With SevenNet-l3i5 (machine-learned potential), we obtain for monoclinic Bi$_{4}$PO$_{4}$I [C2/m] a lowest zone-center optical phonon frequency (negative if imaginary) of 25.35 cm-1.
With r²SCAN, we obtain for tetragonal Ba$_{3}$Ti$_{2}$SnO$_{9}$ [P4/mmm] an electron band mass of 0.71 m_e.
With PET-MAD-S 1.6 (machine-learned potential), we obtain for fluorite TiO$_{2}$ (remark: without LO-TO splitting) a highest Γ-point phonon frequency of 589 cm-1. As measured, TiO2 (rutile, P42/mnm) has a highest zone-centre phonon of 826 cm⁻¹ (Raman).
Calculations on tetragonal Sr$_{2}$HfTiO$_{6}$ [P4/mmm] (under biaxial strain of -2% in the (001) plane) with PET-OMAD-S (machine-learned potential) yield a strain-induced change in total energy of 13.30 meV atom⁻¹ and a direction-averaged in-plane stress σ$_{ip}$ (positive for tension) of -8.721 GPa.
Calculations on tetragonal SnHgS$_{2}$ [P4mm] with vdW-DF-cx yield a mean atomic volume of 24.1 Å^3/atom.
With r²SCAN, we obtain for monoclinic HfNb$_{2}$GeO$_{8}$ [Cm] (remark: doubtful) a hole effective mass (harmonic mean over directions) of 2.863 m_e.
With SevenNet-0 (machine-learned potential), we obtain for monoclinic Sc$_{2}$InN$_{3}$ [C2/m] a mean atomic volume of 11.9 Å^3/atom.
Calculations on an isolated sheet of ScSbSeTe$_{2}$ with GGA-PBE (remark: doubtful) yield an electron affinity (EA) of 4.29 eV.
Calculations on tetragonal Pb$_{2}$SnNbO$_{6}$ [P4/mmm] (external pressure of 9 GPa) with GGA-PBE yield a computed bandgap energy of 0.00 eV.
With PET-OMAD-S (machine-learned potential), we obtain for trigonal CdHgZnTe$_{3}$ [P3m1] a bulk modulus B$_{0}$ of 43 GPa.
With PET-OMat-S (machine-learned potential), we obtain for rhombohedral AuZn$_{3}$ [R-3m] a C$_{11}$ of 82.04 GPa, a C$_{12}$ of 85.42 GPa, a C$_{13}$ of 63.54 GPa, a C$_{33}$ of 148.6 GPa and a C$_{44}$ of 11.50 GPa.
Calculations on ZrTiGe2Si2 [F222] (+1.5% biaxial strain in the (001) plane) with PET-OMat-S (machine-learned potential) yield a mean atomic volume of 16.8 Å^3/atom.
With r²SCAN, we obtain for rhombohedral Cd$_{3}$Zn$_{2}$O$_{5}$ [R-3m] (+2% [0001] uniaxial strain, lateral dimensions fixed) a strain-induced change in total energy of 3.750 meV atom⁻¹ and a uniaxial tensile stress (negative in compression) of 5.105 GPa.
With GGA-PBEsol, we obtain for cubic PtSi [P2$_{1}$3] a mean atomic volume of 14.7 Å^3/atom. As measured, PtSi (Pnma) has a volume of 14.95 Å³/atom (diffraction).
With LDA, we obtain for SnSi2CGe2 [P3m1] a formation energy of 0.34 eV per atom.
With GGA-PBEsol, we obtain for monoclinic CrMnV$_{2}$O$_{7}$ [C2] an a of 6.162 angstrom, a unit-cell edge length b of 8.503 angstrom, a unit-cell edge length c of 5.011 angstrom, a density of 4.147 g/cc, a mean NN distance of 1.798 angstrom and a β (conventional cell) of 101.9 °.